Task: estimate the HSE06@PBE result for a (0 0 1)-oriented surface of orthorhombic caesium triiodide in Pnma, orthorhombic (d_slab = 15.1 Å).
Answer: theoretical lowest direct band-gap energy E_dir 2.789 eV
Experiment gives bulk CsI3 (Pnma) a band gap of 1.79 eV (single crystal).

Q: What does HSE06@PBE give for the (11-20) surface of Ga2AlP3 in P3m1 (3.9 Å film)?
A: The theoretical lowest direct band-gap energy E_dir is 2.893 eV.

Task: estimate the PBE+D4 result for a 2D form of monoclinic BiSbSeTe₂ in C2/m, monoclinic (1 ML).
Answer: theoretical lowest direct band-gap energy E_dir 1.083 eV

Task: estimate the HSE06@PBE result for a 2D form of tetragonal MgPbO₂ in P4mm, tetragonal (1 ML).
Answer: theoretical lowest direct band-gap energy E_dir 4.258 eV

Task: estimate the LDA result for the (11-20) surface of Ga2AsBi in R3m (4.2 Å film).
Answer: theoretical lowest direct band-gap energy E_dir 1.308 eV

Task: estimate the HSEsol result for a (1 1 0)-oriented surface of aluminium arsenide (d_slab = 6.0 Å).
Answer: theoretical lowest direct band-gap energy E_dir 1.183 eV
As measured, bulk AlAs (zinc blende, F-43m) has a smallest direct gap of 2.9 eV (photoresponse of surface barrier contact).

Task: estimate the HSE06@PBE result for a (0 1 0)-oriented surface of monoclinic Te₂GeO₆ in P2₁/c, monoclinic (d_slab = 6.9 Å).
Answer: theoretical lowest direct band-gap energy E_dir 3.769 eV

Q: What does PBEsol give for a (0 1 0)-oriented surface of orthorhombic lanthanum orthoantimonate in Pbcn, orthorhombic (d_slab = 12.9 Å)?
A: The theoretical lowest direct band-gap energy E_dir is 2.764 eV.

Task: estimate the PBE result for a (1 0 0)-oriented surface of orthorhombic AlGa₂PAs₂ in Imm2, orthorhombic (d_slab = 4.0 Å).
Answer: theoretical lowest direct band-gap energy E_dir 1.881 eV

Q: What does HSE06 give for a 2D form of rhombohedral BaSnPCl in R3m, rhombohedral (1 ML)?
A: The theoretical lowest direct band-gap energy E_dir is 1.802 eV.

Q: What does HSE06 give for a 2D form of hexagonal indium(II) sulfide in P6₃/mmc, hexagonal (1 ML)?
A: The theoretical lowest direct band-gap energy E_dir is 2.914 eV.
Measurements on bulk InS (orthorhombic, Pnnm) find a smallest direct gap of 2.58 eV (single crystal, 10 K, optical absorption).

Task: estimate the PBE result for a (1 1 0)-oriented surface of cubic VNiSi in F4̄3m, cubic (d_slab = 7.7 Å) (remark: doubtful: the gap is so narrow that the bands may be crossed or inverted).
Answer: theoretical lowest direct band-gap energy E_dir 0.033 eV

Q: What does PBE+D2 give for MgSn3O4 in Pmm2?
A: The theoretical lowest direct band-gap energy E_dir is 1.839 eV.

Task: estimate the HSE06@PBE result for tetragonal KMgAs in P4/nmm, tetragonal.
Answer: theoretical lowest direct band-gap energy E_dir 1.809 eV

Q: What does HSE06 give for the (11-20) surface of Mg3ZnO4 in R-3m (6.0 Å film)?
A: The theoretical lowest direct band-gap energy E_dir is 2.936 eV.

Task: estimate the r2SCAN result for a 2D form of tetragonal Bi₂OS₂ in P4/nmm, tetragonal (2-layer stack) (remark: doubtful: the k-points may have missed a band edge, or a crossing of bands).
Answer: theoretical lowest direct band-gap energy E_dir 0.876 eV
Measurements on Bi2OS2 (P4/nmm) find an optical gap of 0.99 eV (from a Tauc plot that assumes a direct transition, at an unstated temperature, by diffuse reflectance, on a powder).

Q: What does r2SCAN give for trigonal GaAlBAs₃ in P3m1, trigonal?
A: The theoretical lowest direct band-gap energy E_dir is 0.532 eV.

Task: estimate the HSE03 result for a (0 1 0)-oriented surface of orthorhombic Sc₄AlN₅ in Immm, orthorhombic (d_slab = 4.4 Å).
Answer: theoretical lowest direct band-gap energy E_dir 1.685 eV

Q: What does PBEsol give for a (112̄0)-oriented surface of rhombohedral CdZn₄S₅ in R3m, rhombohedral (d_slab = 3.8 Å)?
A: The theoretical lowest direct band-gap energy E_dir is 2.578 eV.
In the lab, CdZn4S5 (alloy, F-43m) shows a band gap of 3.25 eV (film, 190 nm, optical absorption).

Task: estimate the PBEsol result for orthorhombic InGaP₂ in Pmn2₁, orthorhombic.
Answer: theoretical lowest direct band-gap energy E_dir 0.979 eV
In experiments on InGaP2 (alloy, F-43m), the band gap is 1.9 eV (295 K).

Task: estimate the PBE+U result for a (0 0 1)-oriented surface of columbite titania (d_slab = 4.9 Å).
Answer: theoretical lowest direct band-gap energy E_dir 2.498 eV
Measurements on bulk TiO2 (anatase, I41/amd) find a smallest direct gap of 3.5 eV.

Q: What does PBE+D3 give for a 2D form of trigonal Ga₂TeSe in P3̄m1, trigonal (2-layer stack)?
A: The theoretical lowest direct band-gap energy E_dir is 1.231 eV.
When GaTe0.5Se0.5 (alloy, monoclinic, C2/m) is measured, the band gap is 1.8 eV (nanostructure, photoluminescence).

Q: What does PBE0@PBE give for a 2D form of rhombohedral gallium monosulfide in R3̄m, rhombohedral (3-layer stack)?
A: The theoretical lowest direct band-gap energy E_dir is 3.320 eV.
As measured, GaS (3-layer polytype, R-3m) has a band gap of 2.55 eV (film, room-temperature photoluminescence).

Task: estimate the PBE result for a (0 1 0)-oriented surface of monoclinic AlBN₂ in Cm, monoclinic (d_slab = 4.0 Å).
Answer: theoretical lowest direct band-gap energy E_dir 1.026 eV